We ran r2SCAN meta-GGA on the (111) surface plane of cubic ZrCu<sub>4</sub>Ag (F-43m) and found that its surface energy γ is 1.8 J m-2.

We ran r2SCAN meta-GGA on MnScO3 (P21/c) and found that its net magnetic moment μ is 0.0 Bohr magnetons per atom.

When trigonal Sc<sub>4</sub>Cr<sub>2</sub>O<sub>9</sub> (P-3c1) is calculated with r2SCAN meta-GGA, the maximum on-site magnetic moment is 2.40 Bohr magnetons, the magnetisation μ<sub>0M</sub> is 0.00 T and the magnetic energy difference ΔE = E<sub>other</sub> − E<sub>FM</sub> (lowest-energy other order) is -18 meV per magnetic atom.

We ran r2SCAN meta-GGA on cubic ZnSc<sub>2</sub>S<sub>4</sub> (Fd-3m) and found that its ε<sub>s</sub> is 15.

When stannite Cu<sub>2</sub>ZnSiTe<sub>4</sub> is calculated with r2SCAN meta-GGA, the maximum directional lattice thermal conductivity at 300 K from the Boltzmann transport equation with r2SCAN is 9.20 W/(m K) and the κ<sub>L</sub>(isotopically pure)/κ<sub>L</sub>(natural) − 1 (r2SCAN, 300 K) is 2.6 %.

We ran r2SCAN+U on monoclinic Ti<sub>2</sub>VO<sub>5</sub> (C2/c) and found that its frequency of the lowest Γ-point optical mode is 154 1/cm.

When Sr2Au3Bi (P21/m) is calculated with DFT (PBEsol), the volume per atom is 26 Å3/atom.

When Ba2Zn3Si (Cm) is calculated with r2SCAN meta-GGA, the net magnetic moment μ is 0.0 Bohr magnetons per atom.

When monoclinic Al<sub>2</sub>VO<sub>5</sub> (C2/c) (temperature: 300, grain: 50) is calculated with r2SCAN+U (remark: without scattering by spins), the maximum directional κ<sub>L</sub> at 300 K from the r2SCAN+U phonon Boltzmann transport equation is 15.86 W/(m K), the κ<sub>l</sub>,avg (300 K, isotopically pure, BTE, r²SCAN+U) is 14.31 W/(m K), the BTE-calculated LTC along the a axis at 300 K using r2SCAN+U is 13.37 W/(m K), the b-axis lattice thermal conductivity κ<sub>l</sub> at T = 300 K from Boltzmann transport theory at the r²SCAN+U level is 13.77 W/(m K) and the c-axis lattice thermal conductivity at 300 K from the Boltzmann transport equation with r2SCAN+U is 15.15 W/(m K).

When orthorhombic Rb<sub>2</sub>LaCl<sub>5</sub> (Pnma) (temperature: 300) is calculated with DFT (PBEsol), the phonon thermal conductivity κ<sub>ph</sub> in the best heat-conducting direction at 300 K (Boltzmann transport, PBEsol functional) is 0.60 W/(m K), the PBEsol-BTE mean phonon thermal conductivity at 300 K neglecting phonon-isotope scattering is 0.47 W/(m K), the relative contribution of four-phonon processes to the scattering of heat-carrying modes at 300 K, from the Boltzmann transport equation with the PBEsol functional is 15.9 %, the MFP above which phonons contribute half of κ<sub>L</sub> at 300 K from the Boltzmann transport equation with PBEsol is 7.9 nm, the κ<sub>L</sub> along a at 300 K (PBEsol, phonon BTE) is 0.40 W/(m K) and the b-axis lattice thermal conductivity κ<sub>lat</sub> at 300 K (PBEsol, phonon BTE) is 0.60 W/(m K).

We ran r2SCAN meta-GGA on orthorhombic YFe<sub>2</sub>SiC (Cmcm) and found that its shear modulus μ is 83 GPa and its modulus of elasticity in tension is 208 GPa.

When alpha-ThSi2-type LaGe2 (I41/amd) is calculated with phonons alone in PBEsol, at 300 K, the electron mean free path λ (300 K) is 5.0 nm.

When orthorhombic La<sub>2</sub>Cu<sub>2</sub>Cd (Cmmm) is calculated with isotropic Eliashberg theory in r2SCAN, the r2SCAN superconducting transition temperature from isotropic Eliashberg theory including any spin-orbit correction is 2.5 K.

We ran r2SCAN meta-GGA on cubic calcium sulphide (F-43m) and found that its volume per atom is 31 Å3/atom. Measurements on CaS (Fm-3m) find a volume of 23.03 Å³/atom (diffraction).

We ran r2SCAN meta-GGA on monoclinic Ca<sub>2</sub>InOsO<sub>6</sub> (P2<sub>1</sub>/c) and found that its bulk elastic modulus is 166 GPa.

We ran HSE06 hybrid DFT on dolomite-type MgSn(BO<sub>3</sub>)<sub>2</sub> and found that its HSE06 lattice thermal conductivity in the a direction at 300 K from the phonon BTE is 15.94 W/(m K), its κ<sub>L</sub> along b at 300 K (BTE, HSE06) is 15.94 W/(m K), its component of the lattice thermal conductivity tensor along c at 300 K (DFT-HSE06, BTE) is 10.72 W/(m K), its MFP below which phonons contribute 50% of κ<sub>lat</sub> at 300 K (HSE06, BTE) is 51.1 nm, its mean lattice contribution to the thermal conductivity at 300 K with all elements monoisotopic (Boltzmann equation, HSE06) is 14.84 W/(m K) and its proportion of heat-carrying phonon scattering due to 4-phonon interactions at 300 K (Peierls-Boltzmann equation, HSE06 hybrid functional) is 3.3 %.

When monoclinic Zn<sub>3</sub>In<sub>2</sub>Te<sub>6</sub> (C2) (temperature: 300) is calculated with Boltzmann equation in the hybrid HSE06, the average lattice thermal conductivity at 300 K (HSE06) is 3.8 W/(m K), the lattice contribution to the thermal conductivity at 300 K, minimized over direction (Boltzmann equation, HSE06 hybrid functional) is 3.71 W/(m K), the κ<sub>L</sub> anisotropy (max/min) at 300 K from the HSE06 phonon BTE is 1.07, the mean frequency-normalised phonon linewidth at 300 K from HSE06 Boltzmann transport is 1.19 % and the κ<sub>C</sub>/(κ<sub>P</sub> + κ<sub>C</sub>) at 300 K (phonon BTE, HSE06) is 1.69 %.

We ran HSE06 hybrid DFT on rhombohedral Ca<sub>3</sub>W<sub>2</sub>O<sub>9</sub> (R-3c) and found that its net magnetic moment μ is 0.0 Bohr magnetons per atom.

We ran r2SCAN meta-GGA on tetragonal Hf<sub>4</sub>NiBi<sub>2</sub> (I4/mcm) and found that its volume per atom is 22 Å3/atom.

We ran r2SCAN meta-GGA on LaSc4Pd5 (P4/mmm) and found that its electron-phonon resistivity at 300 K along the direction of highest conductivity is 13.22 μΩ·cm.

We ran Meep, on r2SCAN on monoclinic BaTl<sub>2</sub>Pb<sub>4</sub> (C2/m) and found that its wire-grid PER at 193 nm is 3.3 dB and its wire-grid polarizer transmittance at 193 nm is 23 %.

When the (501) surface plane of monoclinic Cu<sub>3</sub>Ga<sub>3</sub>Te<sub>4</sub>Se<sub>2</sub> (C2) is calculated with r2SCAN+rVV10, the surface energy γ is 0.5 J m-2.

When NiRh2 (Pnma) is calculated with r2SCAN meta-GGA, the bulk elastic modulus is 232 GPa.

We ran r2SCAN+rVV10 on the (01-13) surface plane of trigonal CaAg<sub>6</sub>Ge<sub>2</sub> (P-3m1) and found that its surface energy γ is 1.1 J m-2.